| Crystal | Symmetry | Functional | Result | observed |
|---|---|---|---|---|
| cubic potassium antimonide | - | r²SCAN+rVV10 | cell volume per atom 36.8 Å^3/atom | volume 38.29 Å³/atom (diffraction) |
| BaLaAgSe2S | Cmcm | r²SCAN+rVV10 | average Bader volume of Ag 20.6 Å3; average Bader volume of Ba 27.1 Å3; average Bader volume of La 21.1 Å3; average Bader volume of Se 34.2 Å3; average Bader volume of S 27.2 Å3 | - |